DFT results

orthorhombic CdZnSn2O6 (Ibca)
functional: r2SCAN
shear modulus: 64 GPa
Young's modulus: 169 GPa

Zn15Al (P-6m2)
functional: r2SCAN+rVV10
shear modulus: 49 GPa
Young's modulus: 123 GPa

monoclinic Ba4Sr4Bi3SbTe2 (C2)
functional: r2SCAN+rVV10
shear modulus: 19 GPa
Young's modulus: 47 GPa

monoclinic Nb2O5 (C2/m)
functional: r2SCAN+rVV10
shear modulus: 26 GPa
Young's modulus: 69 GPa
experimental value: Nb2O5 (P2/m): shear modulus = 58.5 GPa (polycrystal, 295 K, sonic resonance); Nb2O5 (phase not stated): Young's modulus = 150 GPa (ceramic, 293 K, hot pressed, approximate)

monoclinic Li3Zr12O8N8 (P2/m)
functional: r2SCAN
shear modulus: 80 GPa
Young's modulus: 200 GPa

hexagonal HfTaMn4 (P-6m2)
functional: r2SCAN
shear modulus: 107 GPa
Young's modulus: 240 GPa

RuBe2H6 (R-3)
functional: r2SCAN
shear modulus: 23 GPa
Young's modulus: 58 GPa

orthorhombic Ca9YCu8O16Cl4 (Cmmm)
functional: r2SCAN+rVV10
shear modulus: 59 GPa
Young's modulus: 148 GPa

orthorhombic LiIn9SnSe4S12 (Pmm2)
functional: r2SCAN+rVV10
shear modulus: 18 GPa
Young's modulus: 49 GPa

rhombohedral Hf6InN (R-3)
functional: r2SCAN
shear modulus: 61 GPa
Young's modulus: 158 GPa

hexagonal TaWC2 (P6_3/mmc)
functional: r2SCAN
shear modulus: 171 GPa
Young's modulus: 444 GPa

trigonal Sr3Te2S (P-3m1)
functional: r2SCAN+rVV10
shear modulus: 26 GPa
Young's modulus: 65 GPa

hexagonal RbSnSb (P6_3mc)
functional: r2SCAN+rVV10
shear modulus: 15 GPa
Young's modulus: 38 GPa

monoclinic Hf2Te13 (C2/m)
functional: r2SCAN+D4
shear modulus: 8 GPa
Young's modulus: 22 GPa

tetragonal TiO2 (I4/mmm)
functional: r2SCAN
shear modulus: 62 GPa
Young's modulus: 168 GPa
experimental value: TiO2 (rutile, P42/mnm): shear modulus = 108.1 GPa; TiO2 (tetragonal): Young's modulus = 283 GPa

hexagonal TiCoSb (P-62m)
functional: r2SCAN
shear modulus: 57 GPa
Young's modulus: 150 GPa
experimental value: TiCoSb (F-43m): Young's modulus = 196 GPa (sound velocities)

pyrochlore Y2Mn2O7
functional: r2SCAN
shear modulus: 121 GPa
Young's modulus: 306 GPa

monoclinic NaCuO2 (C2/m)
functional: r2SCAN+U+rVV10
shear modulus: 41 GPa
Young's modulus: 104 GPa

Li2Ba4OF8 (P4/mmm)
functional: r2SCAN
shear modulus: 23 GPa
Young's modulus: 61 GPa

orthorhombic CsAlO(TeO3) (Cmc2_1)
functional: r2SCAN
shear modulus: 14 GPa
Young's modulus: 35 GPa

monoclinic Ca4SnSe4S (C2/m)
functional: r2SCAN
shear modulus: 34 GPa
Young's modulus: 85 GPa

monoclinic Cs6Ag3Ta2SbTe12 (Cc)
functional: r2SCAN+rVV10
shear modulus: 3 GPa
Young's modulus: 9 GPa

orthorhombic Pt4In (Cmmm)
functional: r2SCAN
shear modulus: 66 GPa
Young's modulus: 181 GPa

hexagonal Ge3Nb14N12 (P-6m2)
functional: PBEsol
shear modulus: 143 GPa
Young's modulus: 367 GPa

monoclinic KNaGa2Ti4O12 (P2_1/m)
functional: r2SCAN+rVV10
shear modulus: 38 GPa
Young's modulus: 97 GPa

Mg35Mn4GeO40 (Cm)
functional: r2SCAN+U
shear modulus: 115 GPa
Young's modulus: 278 GPa

Zr3WC4 (Cmmm)
functional: r2SCAN
shear modulus: 195 GPa
Young's modulus: 471 GPa

Sc3HfC3 (Pm-3m)
functional: r2SCAN+rVV10
shear modulus: 119 GPa
Young's modulus: 287 GPa

orthorhombic PbO2 (Pbca)
functional: r2SCAN
shear modulus: 53 GPa
Young's modulus: 140 GPa

monoclinic CuScS2 (C2/m)
functional: r2SCAN
shear modulus: 41 GPa
Young's modulus: 105 GPa

hexagonal CsGdO2 (P6_3/mmc)
functional: r2SCAN+rVV10
shear modulus: 43 GPa
Young's modulus: 110 GPa

half-Heusler TiPdGe
functional: r2SCAN
shear modulus: 55 GPa
Young's modulus: 147 GPa